Relaxed structures from a DFT study of Pt on Si's site in GeSi (F-43m)

They can include metastable forms and reference structures, such as a clean host or a free molecule. Learned potentials proposed many of the starting structures, and made any amorphous part.

A periodic cell (Ge27PtSi26, charge -2), relaxed in HSE06:
54
Lattice="-8.3202 0 8.3202 0 8.3202 8.3202 -8.3202 8.3202 0" pbc="T T T"
Ge -5.535 2.774 2.781
Ge -2.762 5.538 2.774
Ge -8.311 5.566 2.779
Ge -11.044 8.321 2.758
Ge -5.538 8.325 2.809
Si -9.607 9.732 4.085
Si -4.143 4.166 4.174
Si -6.874 6.923 4.169
Ge -8.29 8.317 5.529
Ge -8.321 2.774 5.58
Ge -5.54 5.539 5.555
Ge -11.084 5.551 5.556
Ge -13.88 8.317 5.583
Ge -11.088 11.056 5.552
Ge -8.318 13.855 5.551
Si -6.932 4.194 6.945
Si -4.138 6.942 6.923
Si -9.714 6.98 6.933
Si -6.921 9.722 6.93
Si -9.711 12.479 6.933
Si -12.563 9.731 7.025
Ge -11.044 2.771 8.322
Ge -13.858 5.566 8.331
Ge -8.326 5.583 8.313
Ge -5.526 8.328 8.32
Ge -8.316 11.092 8.329
Ge -11.091 13.855 8.329
Ge -5.686 2.856 8.449
Ge -11.123 8.32 8.352
Si -9.673 4.183 9.717
Si -6.923 6.957 9.717
Pt -15.253 9.611 9.707
Si -9.718 9.722 9.72
Si -4.132 9.722 9.71
Si -12.493 12.507 9.719
Si -6.926 12.492 9.714
Si -9.692 15.246 9.655
Si -12.484 6.932 9.774
Ge -8.158 2.856 10.986
Ge -8.323 8.328 11.111
Ge -11.121 11.093 11.112
Ge -13.838 13.909 11.123
Si -9.717 6.942 12.501
Si -12.486 9.665 12.483
Si -6.929 9.722 12.5
Si -15.233 12.518 12.489
Si -9.697 12.483 12.481
Si -12.45 15.304 12.502
Ge -11.088 8.359 13.872
Ge -13.845 11.095 13.854
Si -9.686 9.664 15.265
Si -12.468 12.482 15.274
Si -15.296 15.234 15.254
Ge -8.32 8.315 16.609

A periodic cell (Ge27PtSi26, net moment 2 μB), relaxed in HSE06:
54
Lattice="-8.3202 0 8.3202 0 8.3202 8.3202 -8.3202 8.3202 0" pbc="T T T"
Ge -2.779 5.552 2.778
Ge -5.537 8.312 2.788
Si -9.671 9.689 4.13
Si -4.164 4.162 4.153
Si -6.932 6.925 4.156
Ge -2.773 2.777 5.544
Ge -5.539 5.551 5.538
Ge -8.306 8.313 5.545
Ge -0.007 5.549 5.552
Si -6.954 4.185 6.918
Si -9.714 6.947 6.924
Si -4.155 6.94 6.927
Si -6.927 9.711 6.932
Si -9.701 12.477 6.937
Si -12.509 9.688 6.964
Ge -5.57 2.854 8.341
Ge -2.765 5.549 8.31
Ge -8.324 5.568 8.312
Ge -11.094 8.314 8.331
Ge -5.541 8.318 8.318
Ge -0.011 8.303 8.295
Ge -8.316 11.084 8.322
Ge -5.542 13.854 8.318
Si -9.714 4.182 9.682
Si -12.484 6.928 9.705
Si -6.93 6.943 9.707
Pt -15.258 9.7 9.7
Si -9.707 9.71 9.71
Si -4.154 9.711 9.702
Si -12.466 12.502 9.735
Si -6.93 12.476 9.706
Si -9.701 15.243 9.71
Ge -8.288 2.856 11.074
Ge -5.535 5.571 11.104
Ge -8.32 8.318 11.095
Ge -2.767 8.316 11.083
Ge -11.097 11.08 11.102
Ge -5.545 11.084 11.091
Ge -8.317 13.854 11.095
Si -9.71 6.94 12.482
Si -12.48 9.688 12.479
Si -6.934 9.71 12.481
Si -15.223 12.505 12.497
Si -9.705 12.474 12.483
Si -12.464 15.268 12.491
Ge -11.093 8.325 13.864
Ge -5.554 8.314 13.867
Ge -13.856 11.081 13.863
Ge -8.323 11.081 13.874
Ge -11.089 13.858 13.868
Si -9.705 9.687 15.249
Si -12.472 12.473 15.254
Si -15.248 15.239 15.251
Ge -11.08 11.08 16.634

A periodic cell (Ge27PtSi26), relaxed in HSE06 with forces of up to 0.17 eV/Å left:
54
Lattice="-8.3202 0 8.3202 0 8.3202 8.3202 -8.3202 8.3202 0" pbc="T T T"
Ge -2.761 5.528 2.772
Ge -8.293 5.626 2.761
Si -4.156 4.154 4.16
Si -6.872 6.97 4.177
Si -9.695 9.641 4.155
Ge -11.094 5.562 5.544
Ge -2.774 8.274 5.543
Ge -11.088 11.09 5.548
Ge -8.318 13.855 5.539
Ge -5.541 5.523 5.56
Ge -8.295 8.303 5.571
Ge -5.528 11.104 5.582
Si -6.943 4.121 6.933
Si -9.697 6.925 6.945
Si -4.165 6.921 6.94
Si -12.486 9.642 6.938
Si -9.701 12.478 6.936
Si -6.926 9.719 6.951
Ge -8.319 5.513 8.318
Ge -13.88 5.627 8.341
Ge -11.074 8.306 8.345
Ge -5.55 8.305 8.326
Ge -13.927 11.022 8.341
Ge -8.304 11.109 8.334
Ge -2.809 11.11 8.301
Ge -11.092 13.859 8.321
Si -9.695 4.117 9.694
Si -6.934 6.91 9.703
Pt -15.233 9.488 9.72
Si -9.69 9.72 9.711
Si -4.173 9.719 9.699
Si -12.496 12.431 9.717
Si -6.93 12.531 9.707
Si -9.685 15.318 9.666
Si -12.476 6.979 9.764
Ge -16.602 11.02 11.044
Ge -8.313 8.306 11.085
Ge -2.791 8.309 11.073
Ge -11.06 11.104 11.108
Ge -5.555 11.109 11.08
Ge -13.868 13.836 11.089
Ge -13.733 8.434 11.251
Si -9.698 6.921 12.47
Si -6.937 9.719 12.46
Si -15.239 12.434 12.469
Si -9.688 12.546 12.451
Si -12.49 15.244 12.463
Si -12.383 9.752 12.578
Ge -5.562 8.307 13.839
Ge -8.338 11.111 13.822
Si -9.813 9.765 15.141
Si -12.502 12.545 15.273
Si -15.292 15.309 15.256
Ge -8.437 8.504 16.495

A periodic cell (Ge27PtSi26, charge +2), relaxed in DD-RSH-CAM:
54
Lattice="-8.3202 0 8.3202 0 8.3202 8.3202 -8.3202 8.3202 0" pbc="T T T"
Ge -0.059 2.819 2.849
Ge -2.785 5.559 2.791
Ge -5.555 8.307 2.776
Si -4.178 4.155 4.138
Si -6.994 6.928 4.148
Si -9.728 9.639 4.184
Ge -2.774 2.811 5.545
Ge -5.53 5.564 5.523
Ge -2.773 8.3 5.545
Ge -0.019 5.56 5.562
Ge -8.319 8.305 5.58
Ge -5.541 11.063 5.566
Si -6.971 4.168 6.901
Si -9.708 6.908 6.934
Si -4.167 6.941 6.934
Si -12.456 9.637 6.909
Si -6.932 9.699 6.947
Si -9.688 12.472 6.951
Ge -5.483 2.82 8.244
Ge -8.312 5.545 8.323
Ge -2.763 5.557 8.296
Ge -11.066 8.302 8.323
Ge -5.548 8.309 8.325
Ge -8.318 11.072 8.33
Ge -2.778 11.065 8.314
Ge -5.54 13.819 8.32
Ge -8.319 16.615 8.308
Si -9.725 4.16 9.667
Si -12.494 6.929 9.655
Si -6.932 6.929 9.704
Si -9.703 9.697 9.712
Si -4.163 9.7 9.7
Pt -15.259 9.784 9.699
Si -12.459 12.479 9.749
Si -6.933 12.46 9.705
Si -9.696 15.243 9.76
Ge -5.552 5.547 11.088
Ge -8.314 8.307 11.085
Ge -2.799 8.306 11.089
Ge -11.084 11.065 11.1
Ge -5.549 11.073 11.083
Ge -8.323 13.819 11.094
Si -9.7 6.941 12.474
Si -12.484 9.706 12.48
Si -6.934 9.698 12.465
Si -15.206 12.484 12.511
Si -9.718 12.463 12.489
Si -12.475 15.229 12.478
Ge -5.545 8.305 13.832
Ge -8.32 11.068 13.848
Ge -11.093 13.85 13.867
Si -9.702 9.707 15.248
Si -12.466 12.462 15.245
Si -15.19 15.241 15.259

A periodic cell (Ge27PtSi26, charge +1, net moment 1 μB), relaxed in DD-RSH-CAM:
54
Lattice="-8.3202 0 8.3202 0 8.3202 8.3202 -8.3202 8.3202 0" pbc="T T T"
Ge -5.551 5.551 0.009
Ge -0.03 2.774 2.792
Ge -2.778 5.544 2.783
Ge -8.308 5.551 2.769
Si -4.17 4.153 4.148
Si -6.935 6.941 4.16
Si -9.715 9.636 4.173
Ge -2.773 2.792 5.545
Ge -5.536 5.543 5.54
Ge -0.011 5.544 5.55
Ge -2.773 8.29 5.545
Ge -8.309 8.297 5.573
Ge -5.535 11.074 5.569
Si -6.958 4.147 6.911
Si -9.704 6.91 6.937
Si -4.165 6.929 6.935
Si -12.467 9.637 6.92
Si -6.93 9.701 6.946
Si -9.694 12.47 6.944
Ge -5.533 2.776 8.279
Ge -8.316 5.527 8.32
Ge -2.767 5.546 8.306
Ge -11.07 8.299 8.331
Ge -5.55 8.301 8.325
Ge -8.312 11.082 8.33
Ge -2.793 11.079 8.309
Si -9.719 4.144 9.678
Si -12.485 6.944 9.702
Si -6.933 6.916 9.704
Pt -15.249 9.671 9.707
Si -9.696 9.701 9.71
Si -4.169 9.702 9.701
Si -12.473 12.455 9.735
Si -6.932 12.484 9.706
Si -9.696 15.268 9.722
Ge -8.315 8.301 11.087
Ge -2.798 8.302 11.085
Ge -11.074 11.074 11.104
Ge -5.552 11.083 11.084
Ge -13.871 13.848 11.09
Ge -13.81 8.355 11.16
Si -9.702 6.929 12.474
Si -12.442 9.713 12.519
Si -6.936 9.702 12.465
Si -15.224 12.457 12.492
Si -9.703 12.492 12.471
Si -12.482 15.228 12.474
Ge -5.552 8.301 13.836
Ge -8.329 11.08 13.84
Ge -11.092 13.854 13.866
Si -9.748 9.723 15.206
Si -12.485 12.492 15.258
Si -15.237 15.265 15.257
Ge -8.376 8.375 16.572

A periodic cell (Ge27PtSi26, charge -1, net moment 1 μB), relaxed in DD-RSH-CAM:
54
Lattice="-8.3202 0 8.3202 0 8.3202 8.3202 -8.3202 8.3202 0" pbc="T T T"
Ge -5.552 2.789 2.767
Ge -2.76 5.526 2.769
Ge -8.302 5.616 2.765
Si -9.656 9.681 4.118
Si -4.153 4.162 4.167
Si -6.867 6.954 4.174
Ge -2.773 8.316 5.547
Ge -11.092 11.071 5.547
Ge -8.318 13.85 5.538
Ge -5.549 5.526 5.562
Ge -11.093 5.564 5.55
Ge -8.291 8.312 5.55
Si -6.941 4.148 6.948
Si -4.155 6.93 6.929
Si -9.705 6.956 6.939
Si -6.925 9.725 6.941
Si -9.713 12.48 6.931
Si -12.526 9.681 6.98
Ge -8.326 5.548 8.315
Ge -13.877 5.617 8.337
Ge -5.541 8.317 8.319
Ge -8.311 11.108 8.33
Ge -11.101 13.853 8.327
Ge -5.651 2.756 8.402
Ge -11.097 8.313 8.35
Si -9.682 4.142 9.703
Si -6.933 6.937 9.708
Pt -15.243 9.522 9.716
Si -9.703 9.726 9.715
Si -4.162 9.726 9.701
Si -12.504 12.462 9.717
Si -6.932 12.524 9.708
Si -9.7 15.287 9.652
Si -12.477 6.96 9.777
Ge -16.542 11.075 11.004
Ge -8.323 8.317 11.098
Ge -2.769 8.318 11.07
Ge -11.085 11.107 11.112
Ge -13.859 13.872 11.103
Ge -13.779 8.389 11.203
Si -9.712 6.929 12.484
Si -12.426 9.723 12.538
Si -6.939 9.726 12.476
Si -15.243 12.467 12.466
Si -9.691 12.532 12.462
Si -12.477 15.276 12.479
Ge -5.569 8.314 13.867
Ge -13.849 11.108 13.882
Ge -8.337 11.11 13.855
Si -9.762 9.729 15.195
Si -15.309 15.28 15.25
Si -12.497 12.53 15.275
Ge -8.398 8.418 16.543
Ge -11.1 11.109 16.627

A periodic cell (Ge27PtSi26, charge -2), relaxed in DD-RSH-CAM with forces of up to 0.17 eV/Å left:
54
Lattice="-8.3202 0 8.3202 0 8.3202 8.3202 -8.3202 8.3202 0" pbc="T T T"
Ge -5.536 2.775 2.78
Ge -2.765 5.536 2.775
Ge -8.314 5.572 2.78
Ge -11.042 8.325 2.758
Ge -5.548 8.337 2.796
Si -9.604 9.734 4.086
Si -4.14 4.161 4.175
Si -6.87 6.925 4.166
Ge -8.29 8.316 5.529
Ge -8.32 2.777 5.584
Ge -11.083 5.545 5.557
Ge -5.537 5.539 5.55
Ge -13.88 8.318 5.585
Ge -11.087 11.047 5.554
Ge -8.319 13.854 5.553
Si -6.927 4.192 6.948
Si -4.136 6.943 6.921
Si -9.715 6.977 6.933
Si -6.92 9.722 6.929
Si -9.713 12.477 6.932
Si -12.563 9.733 7.028
Ge -11.039 2.775 8.323
Ge -13.857 5.572 8.329
Ge -8.328 5.578 8.312
Ge -5.526 8.328 8.32
Ge -8.314 11.095 8.33
Ge -11.09 13.854 8.328
Ge -11.124 8.322 8.353
Ge -5.689 2.846 8.45
Si -9.667 4.178 9.723
Si -6.924 6.953 9.716
Pt -15.252 9.607 9.705
Si -9.718 9.723 9.722
Si -4.13 9.724 9.708
Si -12.5 12.503 9.717
Si -6.925 12.496 9.715
Si -9.691 15.248 9.651
Si -12.485 6.933 9.778
Ge -8.155 2.844 10.982
Ge -8.324 8.327 11.112
Ge -11.126 11.094 11.111
Ge -13.836 13.909 11.124
Si -9.72 6.942 12.504
Si -12.492 9.663 12.478
Si -6.93 9.722 12.502
Si -15.234 12.514 12.482
Si -9.695 12.478 12.478
Si -12.447 15.304 12.504
Ge -11.088 8.368 13.872
Ge -13.846 11.096 13.851
Si -9.682 9.667 15.268
Si -12.471 12.478 15.276
Si -15.301 15.237 15.257
Ge -8.314 8.33 16.617

A periodic cell (Ge27PtSi26, net moment 2 μB), relaxed in DD-RSH-CAM:
54
Lattice="-8.3202 0 8.3202 0 8.3202 8.3202 -8.3202 8.3202 0" pbc="T T T"
Ge -2.78 5.552 2.777
Ge -5.545 8.318 2.78
Si -9.669 9.69 4.129
Si -4.164 4.161 4.153
Si -6.93 6.927 4.154
Ge -2.773 2.776 5.544
Ge -5.54 5.552 5.537
Ge -8.306 8.313 5.545
Ge -0.007 5.549 5.552
Si -6.953 4.183 6.919
Si -9.714 6.947 6.924
Si -4.154 6.94 6.926
Si -6.927 9.711 6.932
Si -9.701 12.476 6.937
Si -12.51 9.689 6.965
Ge -5.572 2.851 8.343
Ge -2.765 5.55 8.31
Ge -8.324 5.567 8.312
Ge -11.094 8.314 8.331
Ge -5.541 8.317 8.318
Ge -0.005 8.308 8.302
Ge -8.316 11.084 8.323
Ge -5.542 13.854 8.318
Si -9.713 4.18 9.684
Si -12.487 6.93 9.706
Si -6.93 6.942 9.707
Pt -15.259 9.706 9.7
Si -9.707 9.71 9.711
Si -4.154 9.711 9.702
Si -12.467 12.5 9.734
Si -6.93 12.478 9.706
Si -9.7 15.244 9.709
Ge -8.286 2.852 11.073
Ge -5.534 5.571 11.104
Ge -8.32 8.317 11.095
Ge -2.766 8.316 11.082
Ge -11.098 11.079 11.103
Ge -5.546 11.084 11.09
Ge -8.318 13.854 11.096
Si -9.711 6.94 12.483
Si -12.483 9.684 12.476
Si -6.935 9.711 12.481
Si -15.223 12.503 12.496
Si -9.705 12.472 12.483
Si -12.464 15.269 12.491
Ge -11.093 8.328 13.864
Ge -5.554 8.314 13.868
Ge -13.855 11.079 13.862
Ge -8.323 11.08 13.875
Ge -11.089 13.857 13.868
Si -9.701 9.684 15.253
Si -12.472 12.472 15.254
Si -15.249 15.241 15.253
Ge -11.078 11.078 16.634

A periodic cell (Ge27PtSi26), relaxed in DD-RSH-CAM with forces of up to 0.16 eV/Å left:
54
Lattice="-8.3202 0 8.3202 0 8.3202 8.3202 -8.3202 8.3202 0" pbc="T T T"
Ge -2.761 5.526 2.77
Ge -8.29 5.634 2.759
Si -4.155 4.154 4.16
Si -6.867 6.974 4.177
Si -9.695 9.639 4.156
Ge -11.094 5.562 5.544
Ge -2.775 8.268 5.542
Ge -11.088 11.089 5.548
Ge -8.317 13.853 5.539
Ge -5.543 5.521 5.561
Ge -8.294 8.302 5.573
Ge -5.527 11.106 5.585
Si -6.942 4.116 6.935
Si -9.696 6.922 6.947
Si -4.166 6.918 6.941
Si -12.485 9.64 6.938
Si -9.701 12.477 6.936
Si -6.926 9.72 6.952
Ge -8.318 5.509 8.319
Ge -13.883 5.634 8.343
Ge -11.072 8.305 8.346
Ge -5.55 8.305 8.326
Ge -13.929 11.014 8.344
Ge -8.303 11.11 8.335
Ge -2.812 11.112 8.299
Ge -11.091 13.858 8.322
Si -9.692 4.111 9.696
Si -6.934 6.909 9.703
Pt -15.236 9.485 9.717
Si -9.689 9.72 9.711
Si -4.174 9.72 9.699
Si -12.497 12.427 9.715
Si -6.93 12.534 9.707
Si -9.684 15.322 9.663
Si -12.477 6.983 9.769
Ge -16.599 11.012 11.042
Ge -8.313 8.305 11.085
Ge -2.792 8.308 11.072
Ge -11.057 11.106 11.109
Ge -5.556 11.109 11.08
Ge -13.869 13.832 11.088
Ge -13.733 8.445 11.251
Si -9.685 12.553 12.448
Si -9.697 6.918 12.469
Si -6.938 9.719 12.46
Si -15.241 12.43 12.468
Si -12.491 15.24 12.461
Si -12.377 9.757 12.582
Ge -5.562 8.306 13.837
Ge -8.339 11.112 13.819
Si -9.819 9.769 15.135
Si -12.506 12.552 15.276
Si -15.296 15.313 15.256
Ge -8.44 8.513 16.492
